r2SCAN meta-GGA run on SnCuCoSc (space group F-43m, no. 216), neutral Co-on-Sc antisite defect, periodic cell with 32 atoms finished: density of states N(E) averaged over approximately EF ± 0.4 eV = 0.532 states/eV per atom, spin polarization near the Fermi level = -46.69 %, M_tot per cell = 12.36 μ_B, maximum atom-resolved spin moment = 1.881 μ_B
r2SCAN meta-GGA run on VFe2Pd4Pt2 (space group C2/m) (remark: doubtful) finished: density of states N(E) averaged over approximately EF ± 0.4 eV = 0.629 states/eV per atom, spin polarization near the Fermi level = -49.82 %, maximum atom-resolved spin moment = 3.367 μ_B, energy of mixing ΔE_mix (reference states: VFe₂Pd₆ and VFe₂Pt₆, both in space group Fmmm) = -10.51 meV per atom
vdW-DF3-opt1 run on Nb₃TiZr₂N₆ (space group P3m1, no. 156), neutral Ti-on-Nb antisite defect (site 2 of 3), periodic cell with 48 atoms finished: density of states N(E) averaged over approximately EF ± 0.4 eV = 0.382 states/eV per atom
r2SCAN+rVV10 run on Sr3Pd4Bi2Sb2 (space group P-3m1), In substituting for Bi, 1 in 8 finished: density of states N(E) averaged over approximately EF ± 0.4 eV = 0.326 states/eV per atom
optB88-vdW run on VTiCSi (space group Pmm2, no. 25) finished: density of states N(E) averaged over approximately EF ± 0.4 eV = 0.647 states/eV per atom
optB88-vdW run on Zn₃Pd₅Sr₄ (space group P-6m2, no. 187), neutral Zn vacancy (site 1 of 2), periodic cell with 36 atoms finished: density of states N(E) averaged over approximately EF ± 0.4 eV = 0.371 states/eV per atom
SCAN+rVV10 run on MgLa₂CBi (space group P4/mmm, no. 123), neutral Mg vacancy, periodic cell with 40 atoms (remark: doubtful) finished: density of states N(E) averaged over approximately EF ± 0.4 eV = 0.364 states/eV per atom
TASK run on Al₂Zr₂Si₂C₅ (space group R-3m, no. 166) finished: density of states N(E) averaged over approximately EF ± 0.4 eV = 0.116 states/eV per atom
HSE06 hybrid DFT run on AuSbTe2 (space group Cmmm) finished: density of states N(E) averaged over approximately EF ± 0.4 eV = 0.398 states/eV per atom
HSE06 hybrid DFT run on ZnNi₆Mn (space group P-6m2, no. 187), neutral H at an interstitial site, periodic cell with 24 atoms finished: density of states N(E) averaged over approximately EF ± 0.4 eV = 0.289 states/eV per atom, spin polarization near the Fermi level = -25.94 %, M_tot per cell = 23.03 μ_B, maximum atom-resolved spin moment = 3.943 μ_B
HSE06 hybrid DFT run on Ag2InSe2S (space group Cc), Ga substituting for In, 1 in 6 finished: density of states N(E) averaged over approximately EF ± 0.4 eV = 0.458 states/eV per atom
HSE06 hybrid DFT run on Au₄Pd₂Ca (space group I4/mmm, no. 139) finished: density of states N(E) averaged over approximately EF ± 0.4 eV = 0.250 states/eV per atom, shear modulus (VRH average) = 31.01 GPa, Hill-averaged Young's modulus = 85.35 GPa, single-crystal elastic constant C11 = 152.2 GPa, single-crystal elastic constant C12 = 119.1 GPa, single-crystal elastic constant C13 = 75.78 GPa
HSE06 hybrid DFT run on NiAs-type IrSn (space group P63/mmc), Bi substituting for Ir, 5.56% Bi finished: density of states N(E) averaged over approximately EF ± 0.4 eV = 0.331 states/eV per atom
r2SCAN+SOC run on SnPd₂Ca (space group P6₃/mmc, no. 194), substitutional Pb on the Sn site, 1/8 substitution finished: density of states N(E) averaged over approximately EF ± 0.4 eV = 0.481 states/eV per atom
WC run on SrSi2 (space group P-3m1) finished: density of states N(E) averaged over approximately EF ± 0.4 eV = 0.232 states/eV per atom
DFT (PBEsol) run on V3Sn (space group P4/mmm), neutral V-on-Sn antisite, 32-atom cell finished: density of states N(E) averaged over approximately EF ± 0.4 eV = 1.005 states/eV per atom
HSE06 hybrid DFT run on VMo4Si10 (space group I4/mmm), As substituting for Si (site 1 of 5), 10% As finished: density of states N(E) averaged over approximately EF ± 0.4 eV = 0.089 states/eV per atom
DFT (PBEsol) run on Bi₆AuPd₃Sb₂ (space group R-3, no. 148), substitutional Zn on the Au site, 1/4 substitution finished: density of states N(E) averaged over approximately EF ± 0.4 eV = 0.448 states/eV per atom
DFT (PBEsol) run on PdTi₁₀Sb₅ (space group C2, no. 5), neutral Pd-on-Ti antisite defect (6-fold site), periodic cell with 32 atoms finished: density of states N(E) averaged over approximately EF ± 0.4 eV = 1.017 states/eV per atom
DFT-LDA run on D022 TaAl3 (space group I4/mmm) finished: density of states N(E) averaged over approximately EF ± 0.4 eV = 0.186 states/eV per atom
r2SCAN+rVV10 run on Zn₄ZrHf (space group F-43m, no. 216) finished: density of states N(E) averaged over approximately EF ± 0.4 eV = 0.915 states/eV per atom
vdW-DF-cx run on In₃Te₄ (space group R-3m, no. 166) finished: density of states N(E) averaged over approximately EF ± 0.4 eV = 0.261 states/eV per atom
HSE06 hybrid DFT run on PdAu3 (space group Pmm2), neutral H interstitial, 32-atom cell finished: density of states N(E) averaged over approximately EF ± 0.4 eV = 0.243 states/eV per atom
vdW-DF3-opt1 run on Zr3Ti2Ir3 (space group P63/mcm) finished: density of states N(E) averaged over approximately EF ± 0.4 eV = 0.997 states/eV per atom
OFR2 run on InPdCa (space group P31m, no. 157), substitutional Pt on the Pd site (next to 3 Ca and 6 In), 1/9 substitution finished: density of states N(E) averaged over approximately EF ± 0.4 eV = 0.485 states/eV per atom
DFT (PBEsol) run on hcp cobalt (space group P6₃/mmc, no. 194) finished: density of states N(E) averaged over approximately EF ± 0.4 eV = 0.989 states/eV per atom, spin polarization near the Fermi level = -45.50 %, maximum atom-resolved spin moment = 1.639 μ_B [lab value: ordered moment = 1.71 μB (powder, for Co)]
r2SCAN meta-GGA run on SnCo₂Hf₄Sb (space group P-1, no. 2) finished: density of states N(E) averaged over approximately EF ± 0.4 eV = 0.646 states/eV per atom, energy of mixing ΔE_mix (reference states: Hf₂CoSn and Hf₂CoSb, both in space group P21/m) = 1.280 meV per atom
vdW-DF3-opt2 run on GaHf₂N (space group R3m, no. 160), neutral Ga vacancy, periodic cell with 28 atoms finished: density of states N(E) averaged over approximately EF ± 0.4 eV = 0.448 states/eV per atom
r2SCAN meta-GGA run on Al₃Cu₃Ti₂ (space group Pmmm, no. 47), substitutional Hg on the Al site (site 2 of 3), 1/12 substitution finished: density of states N(E) averaged over approximately EF ± 0.4 eV = 0.727 states/eV per atom
HSE06 hybrid DFT run on In₃As₂Sb (space group P-3m1, no. 164) finished: density of states N(E) averaged over approximately EF ± 0.4 eV = 0.410 states/eV per atom
r2SCAN+rVV10 run on GaAg₂GeTe₄ (space group I-4, no. 82) finished: density of states N(E) averaged over approximately EF ± 0.4 eV = 0.313 states/eV per atom
DFT (PBEsol) run on Sn₇Pd₅ (space group I4mm, no. 107) finished: density of states N(E) averaged over approximately EF ± 0.4 eV = 0.381 states/eV per atom